First-principles data

Task: estimate the diffusion Monte Carlo on cohesion (with LDA's fixed nodes) result for ScHS in P-6m2.
Answer: cohesive energy E$_{coh}$ from diffusion quantum Monte Carlo 4.58 eV per atom

Q: What does DD-r²SCANH give for lithium aluminum disulfide in Pna2$_1$?
A: The DD-r²SCANH E$_g$(min. direct) − E$_g$(fundamental) is 0.13 eV.

Q: What does PBE give for Hf$_3$Si$_2$ in P4/mbm?
A: The E$_f$ is -0.80 eV per atom.

Q: What does r²SCAN+rVV10 give for Br$_2$HoO$_2$Sc in Pmma?
A: The E$_f$ is -3.18 eV per atom.

Task: estimate the PBE result for Ba$_2$C$_2$O in P-3m1.
Answer: net magnetic moment μ 0.00 μ_B/atom

Task: estimate the r2SCAN result for O$_3$RaRe in Pm-3m.
Answer: net magnetic moment μ 0.00 μ_B/atom

Q: What does r2SCAN give for La$_2$Pt$_2$Sb in Cmmm?
A: The net magnetic moment μ is 0.00 μ_B/atom.

Q: What does a learned potential, on slabs that it relaxed and DFT didn't give for LiNNi in P2$_1$/c?
A: The Wulff-averaged surface energy from slabs optimized by a machine learning interatomic potential without DFT relaxation is 1.23 J/m^2, the relative area of the predominant {hkl} family on the equilibrium crystal shape (ECS), from MLIP-optimized slabs without DFT reoptimization is 19 %, the flatness of the Wulff polyhedron based on surface slabs relaxed only with a machine-learned force field is 1.24, the elongation of the equilibrium crystal shape from slabs relaxed with a machine-learned potential rather than DFT is 1.06 and the Wulff shape sphericity (MLIP-relaxed slabs, no DFT relaxation) is 0.94.

Q: What does PBE give for NaRhS2 in R-3m?
A: The volume per atom is 18.0 Å3/atom.

Task: estimate the r2SCAN result for I$_3$NNa$_2$Sr$_2$ in R-3m.
Answer: E$_f$ -1.35 eV per atom

Task: estimate the PBE result for Al$_4$B$_{12}$La$_3$ in P4/mmm.
Answer: net magnetic moment μ 0.00 μ_B/atom

Q: What does r2SCAN give for B$_6$CrGdRe in Imm2?
A: The bulk modulus K is 251 GPa.

Q: What does r²SCAN+U give for pyroxene Ge$_2$NaO$_6$V?
A: The volume per atom is 11.6 Å3/atom.
In experiments on Ge2NaO6V (C2/c), the volume is 11.60 Å³/atom (diffraction).

Q: What does r2SCAN give for spinel CdSe$_4$Y$_2$ in Fd-3m?
A: The volume per atom is 28.8 Å3/atom.

Q: What does r²SCAN+rVV10 give for mercury polonide in P3$_1$21?
A: The net magnetic moment μ is 0.00 μ_B/atom.

Q: What does r²SCAN+D3 give for Bi2Se2ICl in P21/m?
A: The calculated min. direct gap is 1.64 eV.

Q: What does r²SCAN+U give for F$_7$KVZr in Pnna (remark: the magnetic order is undecided)?
A: The largest atomic magnetic moment is 2.28 μ_B, the μ_0M_s is 0.25 T and the energy gain of the FM state over the most stable alternative spin configuration is 0.0 meV per magnetic atom.

Q: What does r²SCAN+rVV10 give for CsRbO in P21/c?
A: The mass per unit volume is 4.95 g/cc, the E$_{hull}$ (compound itself excluded from the hull) is 10 meV per atom and the crystal binding energy relative to isolated atoms is 2.63 eV per atom.

Task: estimate the r2SCAN result for monoclinic bismuth scandate.
Answer: net magnetic moment μ 0.00 μ_B/atom

Q: What does HSE06 give for manganese(III) fluoride in C2/c?
A: The net magnetic moment μ is 1.00 μ_B/atom.

Q: What does r2SCAN give for YFe3Co2 in Cccm?
A: The E$_f$ is -0.11 eV per atom.

Task: estimate the HSEsol result for BaNaP$_2$Sc in I-4m2.
Answer: net magnetic moment μ 0.00 μ_B/atom

Task: estimate the isotropic Eliashberg theory in PBEsol result for anti-NiAs-type niobium nitride.
Answer: isotropic Migdal–Eliashberg critical temperature 0.0 K
Experimentally, NbN (Fm-3m) has a superconducting temperature of 16 K (zero field).

Task: estimate the r2SCAN result for RhBe in Pm-3m.
Answer: E$_f$ -0.63 eV per atom

Q: What does r2SCAN give for ordered LiBa$_{0.5}$Ca$_{0.5}$N in P-4m2?
A: The volume per atom is 17.7 Å3/atom.

Q: What does PET-OMat, by classical dynamics give for Cr$_3$Li$_5$O$_8$ in C2 (element: Li, temperature: 800, vacancies: 2) (remark: an upper limit)?
A: The log₁₀ D*(Li) (value or upper bound, 800 K, 2% Li vacancies, uMLIP MD) is -7.13 cm²/s and the base-10 logarithm of the lithium ion conductivity (or its upper limit) at 800 K with 2% vacancies on the lithium sublattice from molecular dynamics using a universal machine-learning potential is -2.25 S/cm.

Task: estimate the PBE result for Ge$_2$LaLi in Pnma.
Answer: net magnetic moment μ 0.00 μ_B/atom

Q: What does r²SCAN+rVV10 give for BiCl$_2$LuO$_2$ in P4/nmm?
A: The volume per atom is 17.2 Å3/atom.

Q: What does r2SCAN give for Fe$_3$GaHfLu in P-3m1?
A: The largest atomic magnetic moment is 2.45 μ_B, the μ_0M_s is 0.00 T, the magnitude of the spin polarisation of the Fermi-level density of states is 0.0 % and the energy gain of the FM state over the most stable alternative spin configuration is -55 meV per magnetic atom.

Task: estimate the r2SCAN result for CaNiSi$_5$ in P4mm.
Answer: E$_f$ -0.19 eV per atom

Q: What does r2SCAN give for B$_4$IrPtV$_4$ in Pmmm?
A: The volume per atom is 10.2 Å3/atom.

Task: estimate the r2SCAN result for lithium disilicate in P2/c.
Answer: shear modulus 40 GPa and Young's modulus 102 GPa
When Li2Si2O5 (amorphous) is measured, the shear modulus is 30 GPa and the Young's modulus is 81.1 GPa.